Task: estimate the DFT-PBEsol result for monoclinic IrAl3 in #12.
Answer: cell length a 8.822 Å, cell length b 2.903 Å, unit-cell parameter c 4.575 Å, density 7.826 g cm⁻³, mean nearest-neighbour distance 2.606 Å and β (conventional cell) 98.45 deg

Q: What does DFT-r2SCAN give for Si on the P site (SiP) (site 2 of 4) in monoclinic ordered Al0.25In0.5Ga0.25P in #6 (12.5% Si)?
A: The cell length a is 6.678 Å, the cell length b is 4.004 Å, the unit-cell parameter c is 6.946 Å, the average distance from the dopant site to its 4 nearest neighbors is 2.503 Å and the volumetric strain based on volume per atom is 1.258 %.

Q: What does DFT-PBE give for trigonal SiNb2N3 in #164?
A: The cell length a is 2.857 Å, the unit-cell parameter c is 8.329 Å, the density is 7.216 g cm⁻³, the mean nearest-neighbour distance is 2.062 Å and the shortest interatomic distance d_min is 1.939 Å.

Experiment gives KCo2In9 (P6/mmm) a = 8.791, c = 4.236 Å (293 K, diffraction).
Task: estimate the DFT-PBE result for hexagonal KCo2In9 in #191.
Answer: cell length a 8.871 Å and unit-cell parameter c 4.290 Å

Q: What does DFT-r2SCAN give for Pd on the Co site (Pd_{Co}) in cubic VCoSi in #216 (25% Pd)?
A: The cell length a is 5.473 Å, the average distance from the dopant site to its 8 nearest neighbors is 2.451 Å and the volumetric strain based on volume per atom is 5.240 %.

Task: estimate the PBE+D3(BJ) result for Pb substituting for In in InGaSe2 in P-3m1 (under -1.2% of biaxial strain in the (0001) plane, 12.5% Pb).
Answer: cell length a 3.847 Å, unit-cell parameter c 16.63 Å, average distance from the dopant site to its 4 nearest neighbors 2.771 Å and volumetric strain based on volume per atom 0.878 %

Task: estimate the DFT-r2SCAN result for Sb on the Ge site (SbGe) (site 3 of 3) in rhombohedral ordered Ge0.1875Si0.8125 in #160 (1 in 6).
Answer: cell length a 7.792 Å, unit-cell parameter c 18.98 Å, average distance from the dopant site to its 4 nearest neighbors 2.571 Å and volumetric strain based on volume per atom 1.188 %

Q: What does DFT-r2SCAN give for Mo on the Ta site (MoTa) (site 2 of 2) in orthorhombic ordered Ta0.75Nb0.25C in #65 (1 in 12)?
A: The cell length a is 6.311 Å, the cell length b is 8.922 Å, the unit-cell parameter c is 3.156 Å, the average distance from the dopant site to its 6 nearest neighbors is 2.233 Å and the volumetric strain based on volume per atom is -0.336 %.

Task: estimate the DFT-PBE result for Ga on the Cd site (GaCd) in trigonal ordered Cd0.25Zn0.75S in #156 (1 in 4).
Answer: cell length a 3.905 Å, unit-cell parameter c 13.02 Å, average distance from the dopant site to its 4 nearest neighbors 2.453 Å and volumetric strain based on volume per atom -0.298 %

Task: estimate the DFT-PBEsol result for monoclinic ordered Ga0.6Al0.4P in #8.
Answer: cell length a 6.676 Å, cell length b 3.855 Å and unit-cell parameter c 15.89 Å

Q: What does DFT-PBEsol give for orthorhombic HfVO4 in #65?
A: The cell length a is 6.527 Å, the cell length b is 6.589 Å, the unit-cell parameter c is 3.081 Å, the density is 7.356 g cm⁻³, the mean nearest-neighbour distance is 1.951 Å and the shortest interatomic distance d_min is 1.911 Å.

Q: What does DFT-PBE give for vanadium on the Ti site in tetragonal ordered Hf0.25Zr0.5Ti0.25O2 in #121 (1 in 4)?
A: The cell length a is 5.061 Å, the unit-cell parameter c is 10.54 Å, the average distance from the dopant site to its 4 nearest neighbors is 1.831 Å and the volumetric strain based on volume per atom is -0.027 %.